| Compound | Space group | Case | Theory | Remark | Result | measured |
|---|---|---|---|---|---|---|
| CdZn3Te4 | R3m | +1.5% uniaxial strain along [11-20] | bond-order (force field) | - | volume 29.0 Å³/atom | - |
| InGa2AlP4 | P-4m2, tetragonal | -0.5% biaxial strain in the (001) plane | HSE | - | calculated smallest direct gap 2.191 eV | - |
| AsSe2 | C2/m | - | rVV10 | without LO-TO splitting | top optical phonon 253 cm-1 | - |
| Sn3Si2Ge | Imm2, orthorhombic | - | PET-OMat-S+D3(BJ) (machine-learned potential) | - | energy of formation 0.09 eV/atom | - |
| InAlBi2 | I-42d | on the lattice of InGaBi2 | GGA-PBEsol | without LO-TO splitting | top optical phonon 281 cm-1 | - |
| zinc-blende InSb | F-43m, cubic | at 3 GPa | r²SCAN | - | volume 33.2 Å³/atom | InSb (F-43m) at ambient pressure: volume 34.12 Å³/atom (diffraction) |
| Ag3PS4 | P-43m, cubic | +0.5% biaxial strain in the (111) plane | HSE | - | lowest optical phonon at the zone centre (negative if imaginary) 14.79 cm⁻¹ | - |
| Cd5MgSSe5 | R3, rhombohedral | - | r2SCAN+SOC | doubtful: it includes the strain energy of another functional's geometry | energy of formation -0.89 eV/atom | - |
| TiZn2Si | P4/mmm, tetragonal | -1% biaxial strain in the (001) plane | LDA | - | lowest optical phonon at the zone centre (negative if imaginary) 160.0 cm⁻¹ | - |
| SrCa3Cu | Pm-3m, cubic | - | r2SCAN+rVV10 | - | energy of formation 0.02 eV/atom | - |
| Ti2RhPtGa2 | P-6m2, hexagonal | +2.4% biaxial strain in the (0001) plane, other dimensions held | r²SCAN | - | lowest optical phonon at the zone centre (negative if imaginary) 57.41 cm⁻¹ | - |
| AgLaY | Cmcm, orthorhombic | on the lattice of MgLaY | r2SCAN-L | - | density of states within about 0.2 eV of the Fermi level 1.282 states/eV per atom | - |
| W2Ru | Cmmm, orthorhombic | - | r²SCAN | - | calculated band gap 0.00 eV | - |
| Ti3Ir2NiSi3 | P-62m | - | GGA-PBEsol | - | energy of formation -0.83 eV/atom | - |
| TaZr2Te6 | P-3m1, trigonal | - | rVV10 | - | energy of formation -0.62 eV/atom | - |
| TaMo3 | P2/m, monoclinic | - | PET-MAD-S 1.6 (machine-learned potential) | - | volume 16.2 Å³/atom | - |
| In2Ga3As2Sb3 | R3m, rhombohedral | +0.5% biaxial strain in the (10-10) plane | GGA-PBEsol | - | calculated band gap 0.00 eV | - |
| NiPd3In2 | P-3m1, trigonal | on the lattice of NiCu3In2 | HSE | - | calculated band gap 0.00 eV | - |
| Ge5SSe2Te2 | R3m, rhombohedral | - | GGA-PBEsol | - | volume 23.0 Å³/atom | - |
| Ag2Br3Cl | Pm | - | rev-vdW-DF2 | - | energy of formation -0.46 eV/atom | - |
| Mn2IrB2 | Cmmm, orthorhombic | - | optB88-vdW | doubtful: it includes the strain energy of another functional's geometry | energy of formation -0.29 eV/atom | - |
| Rh4CuAl5 | P-6m2, hexagonal | - | GGA-PBEsol | - | bulk modulus 168 GPa | - |
| ZrHfNbN3 | P3m1, trigonal | -0.75% biaxial strain in the (0001) plane | GGA-PBEsol | - | density of states within about 0.2 eV of the Fermi level 0.342 states/eV per atom; energy relative to the unstrained cell 1.910 meV/atom; mean in-plane stress, positive in tension -3.602 GPa | - |
| TiVCo2P2 | P-4m2, tetragonal | - | MS0 | - | calculated band gap 0.00 eV | - |